When EuCd2SbAs in No. 156 (1:1 superlattice) is calculated with RPBE, the maximum local spin moment is 6.989 μB.
We ran AM05 on CdMnS2 in No. 156 and found that its maximum local spin moment is 4.320 μB.
We ran DFT (PBE) on half-Heusler DyPtBi and found that its maximum local spin moment is 4.666 μB.
When Fe4NiPtB6 in Amm2 (1 + 1 superlattice) is calculated with DFT (PBE), the maximum local spin moment is 0.847 μB.
When VCrS4 in No. 82 (1:1 superlattice) is calculated with DFT-LDA, the maximum local spin moment is 1.899 μB.
We ran HSE03 on PrTaTe in P4/nmm and found that its maximum local spin moment is 1.897 μB.
We ran HSE03 on Eu4SeSTe2 in No. 123 (1:1 superlattice) and found that its maximum local spin moment is 6.715 μB.
We ran PBE+D2 on ZnMnSeS in No. 156 (2:2 superlattice) and found that its maximum local spin moment is 4.204 μB.
When a sheet of VTe2 (two layers, parallel, Te over a hollow) is calculated with DFT (PBE), the maximum local spin moment is 0.936 μB.
We ran r2SCAN meta-GGA on CoFe in P-6m2 (remark: doubtful) and found that its maximum local spin moment is 2.804 μB. When CoFe (Pm-3m) is measured, the ordered moment is 2.8 μB (for Fe, ordered alloy, approximate, neutron diffraction and magnetization).
When LaCeCu2Sn2 in No. 164 (1:1 superlattice) is calculated with r2SCAN meta-GGA, the maximum local spin moment is 0.825 μB.
We ran DFT (PBE) on alpha-iron(II) sulphate and found that its maximum local spin moment is 3.614 μB. As measured, FeSO4 (Cmcm) has an ordered moment of 4.1 μB (orthorhombic, for Fe, 4.2 K).
We ran DFT (PBEsol) on HfVO4 in No. 65 (1:1 superlattice) and found that its maximum local spin moment is 1.002 μB.
We ran PBE+rVV10L+U on a freestanding sheet of MnBi2Te4 (bilayer, parallel stacking, Te over Te) and found that its maximum local spin moment is 4.492 μB.
When EuTl2 in No. 194 is calculated with DFT-LDA, the maximum local spin moment is 6.791 μB.
We ran rev-vdW-DF2 on a freestanding sheet of CrPCl (bilayer, 180° twist, P on top of Cl) and found that its maximum local spin moment is 2.348 μB and its interlayer binding energy Eb of the two sheets is 0.260 J/m².
We ran MS2 on a freestanding sheet of NiClBr (two monolayers in the same orientation, chlorine above nickel) and found that its maximum local spin moment is 1.587 μB.
When GdC in No. 225 is calculated with WC, the maximum local spin moment is 6.904 μB.
When a freestanding sheet of VS2 (vanadium(IV) sulfide) is calculated with HSE06 hybrid DFT, the maximum local spin moment is 1.142 μB.
We ran DFT (PBEsol) on Cs2V2I3Br3 in No. 164 (2:2 superlattice) (remark: not the ground state) and found that its maximum local spin moment is 2.479 μB.
We ran r2SCAN meta-GGA on hexagonal Gd2O3 in P-3m1 and found that its maximum local spin moment is 6.753 μB.
When a sheet of CoCl2 (two layers, turned 180°, Cl over a deeper Cl) is calculated with HSE06 hybrid DFT, the maximum local spin moment is 2.632 μB.
When a sheet of CoI2 is calculated with r2SCAN meta-GGA, the maximum local spin moment is 2.365 μB.
When Mn6Zn2CN in No. 123 is calculated with HSE06 hybrid DFT, the maximum local spin moment is 3.528 μB.
When 2H-barium manganese trioxide in No. 194 is calculated with HSE06 hybrid DFT (remark: not the ground state), the maximum local spin moment is 2.940 μB. Experiment gives it an ordered moment of 1.31 μB (for Mn, 1.7 K, neutron powder diffraction).
We ran vdW-DF2 on a freestanding sheet of CoBr2 (cobaltous bromide) (bilayer, parallel stacking, Br over Br) and found that its maximum local spin moment is 2.502 μB and its interlayer binding energy Eb of the two sheets is 0.183 J/m².
We ran WC on Fe2Ni2Co in No. 83 (1:1 superlattice) and found that its maximum local spin moment is 2.581 μB.
We ran DFT (PBE) on FeSb2 in Pnnm and found that its maximum local spin moment is 1.065 μB.
When Co2NiIrAl4 in No. 123 (1:1 superlattice) is calculated with DFT (PBE) (remark: doubtful), the maximum local spin moment is 0.123 μB.
When BaSrMn2O6 in No. 187 (1:1 superlattice) is calculated with DFT-LDA, the maximum local spin moment is 2.572 μB.
When a freestanding sheet of NiBr2 (nickelous bromide) is calculated with HSE06 hybrid DFT, the maximum local spin moment is 1.538 μB.
When CoNiPtCu3 in P3m1 (2 + 2 superlattice) is calculated with DFT (PBEsol), the maximum local spin moment is 1.719 μB.